First-principles data

TaNbSi2P2 [P4mm] by PBEsol → density of states N(E) averaged over approximately E_F ± 0.2 eV 0.242 states/eV per atom, shear modulus (VRH average) 95.64 GPa, modulus of elasticity (Hill average) 245.0 GPa, elastic stiffness coefficient c11 330.4 GPa, elastic stiffness coefficient c12 113.5 GPa, elastic stiffness coefficient c13 94.43 GPa
CsNaSeF6 [P312, No. 149] by PET-MAD-S 1.6+D3(BJ) (machine-learned potential) (remark: without LO-TO splitting) → top zone-centre optical mode 498 cm⁻¹
Sn4HgPbS2Te4 [Cm, No. 8] by r2SCAN → formation energy per atom -0.31 eV atom⁻¹
zinc-blende CdTe, [110] axis strained uniaxially by -0.8% by MS2 → volume per atom 34.5 Å3/atom [experimental value: unstrained CdTe (F-43m): volume 34.01 Å³/atom (diffraction)]